DFT results

half-Heusler TiPtGe in F-43m, +3% biaxial strain in the (110) plane | GW (G₀W₀@PBE) | calculated band gap 0.94 eV
Al2 Cd1 O4 in #111, in the CdGa₂O₄ lattice | r²SCAN+D3(BJ) | calculated band gap 2.59 eV
Au2 Cs2 K1 P2 Rb1 in #6 | HSE06 | calculated band gap 1.57 eV
InGaAs2 in Pmn21 | AK13 | calculated band gap 0.73 eV; vs observed: Ga0.5In0.5As (alloy, F-43m): band gap = 0.81 eV
ordered MgSb₀.₂₅As₁.₇₅ in #1 | r²SCAN | calculated band gap 1.20 eV
Al3 As1 Bi3 In1 in #38, in the InAl₃AsSb₃ lattice | MGGAC | calculated band gap 0.91 eV
MoRu4Al3 in P4/mmm | SCAN | calculated band gap 0.00 eV
Ga2Al2N3Sb in Amm2 | PBEsol+D3(BJ) | calculated band gap 0.00 eV
Nb1 P4 Ta2 W1 in #187 | HSE06 | calculated band gap 0.00 eV
Ga1 In4 P3 Sb2 in #44 | HISS | calculated band gap 0.72 eV
Mg1 Rb2 Si1 Te4 in #121 | HSE06 | calculated band gap 2.29 eV
Ba3 Lu2 O7 in #139, pressure: 12 GPa | HSE06 | calculated band gap 0.00 eV
Ag2 Ba1 S2 in #139 | DSH | calculated band gap 2.13 eV
C3 Mo1 Zr2 in #156 | OFR2 | calculated band gap 0.00 eV
Li1 Mn1 Sb1 in #129 | HSE06 (remark: not the ground state) | calculated band gap 0.00 eV
B2 Co2 La1 in #139, -3% biaxial strain parallel to (001), zero out-of-plane strain | LDA | calculated band gap 0.00 eV; vs observed: unstrained B2 Co2 La1 (I4/mmm): band gap = 0 eV (metallic, no gap)
Al1 Cd1 Sb1 Se1 in #160 | HLE17 | calculated band gap 1.17 eV
Cu1 Ga1 Mg2 Sr1 in #107 | HSE06 | calculated band gap 0.00 eV
InAl2B2N5 in Imm2, +1.5% uniaxial strain along [001] | HSE06 | calculated band gap 3.25 eV
I1 In1 O6 Sr1 in #149 | B3LYP | calculated band gap 4.15 eV
Al1 C1 N1 Si1 in #156, +3% biaxial strain parallel to (112̄0), zero out-of-plane strain | vdW-DF3-opt1 | calculated band gap 3.04 eV
Cs1 Cu3 Se2 in #164 | HSE06 | calculated band gap 2.62 eV
In1 Ta3 in #123, +2.4% biaxial strain parallel to (100), zero out-of-plane strain | HISS+SOC | calculated band gap 0.00 eV
Cd4 S1 Se3 Te2 Zn2 in #5 | B1WC | calculated band gap 1.27 eV
BeAg2TiS4 in I-42m, -3% uniaxial strain along [100] | TASK (remark: doubtful: the differences between the cells may be largely numerical noise or rounding) | calculated band gap 1.48 eV
As1 Bi3 Ge2 Hg2 in #5 | HSE06 | calculated band gap 0.00 eV
wurtzite ZnTe in P63mc | r²SCAN | calculated band gap 1.83 eV; vs observed: ZnTe (P63mc): band gap = 2.3 eV (nanostructure, micro-photoluminescence of single nanowires at room temperature)
Mo1 Se3 Te1 Zr1 in #156, pressure: 4 GPa | rVV10 | calculated band gap 0.00 eV
Co1 V1 in #10 | LDA | calculated band gap 0.00 eV
Ag1 Al2 C2 Cl8 Cu1 O2 in #1 | r²SCAN+D3(BJ) | calculated band gap 3.91 eV
Cs1 In1 O2 in #166 | HSE06 | calculated band gap 3.62 eV
Mg2SbN in R-3m | LDA | calculated band gap 0.00 eV